lithium niobate-type magnesium titanium trioxide / rigid-ion Morse (force field) / C44 97.92 GPa / ν_VRH 0.274 / speed of sound (longitudinal, polycrystalline) 9.265 km s⁻¹ / speed of sound (shear waves, polycrystal) 5.170 km s⁻¹ / Debye temperature from elastic constants 788.0 K [experiment: MgTiO3 (R-3): Debye temperature 687 K (from elastic constants, from the density and sound velocities measured by Liebermann); MgTiO3 (ilmenite structure, R-3): longitudinal speed of sound 8.38 km/s (polycrystal), transverse speed of sound 4.49 km/s (polycrystal)]
FeCo3 [Pmmm] / SCAN (remark: doubtful: it includes the strain energy of another functional's geometry) / formation energy per atom -0.1 eV/atom
GeZn3O4 [P3m1] / PBE / atomic volume 13 Å^3/atom
HfSnS3O [Cm] / r²SCAN / CBM effective mass 0.43 m_0
WMoP2Br2 [P-6m2] / rev-vdW-DF2 / DOS within ~0.2 eV of EF 0.990 states/eV per atom
SnSi3C4 [P-43m], +1% uniaxial strain along [111] / LDA / atomic volume 11 Å^3/atom
CrNbCSi [R3m], -0.8% biaxial strain in the (0001) plane / PBEsol / atomic volume 12 Å^3/atom
sodium nickel dioxide [Cmcm], no spin / PBEsol (remark: doubtful: the average over energy may be far from the value at the Fermi level itself, and can even change the other way) / DOS within ~0.4 eV of EF 0.677 states/eV per atom
TiNb5N6 [R32] / LDA / DOS within ~0.4 eV of EF 0.291 states/eV per atom
Hf3Nb3C4 [P3m1], at 5 GPa / TPSS / DOS within ~0.2 eV of EF 0.488 states/eV per atom
SbNbS4 [P-6m2] / LDA / DOS within ~0.2 eV of EF 0.623 states/eV per atom
Cd5ZnS5Se [P3m1], at 0.5 GPa / r²SCAN / atomic volume 25 Å^3/atom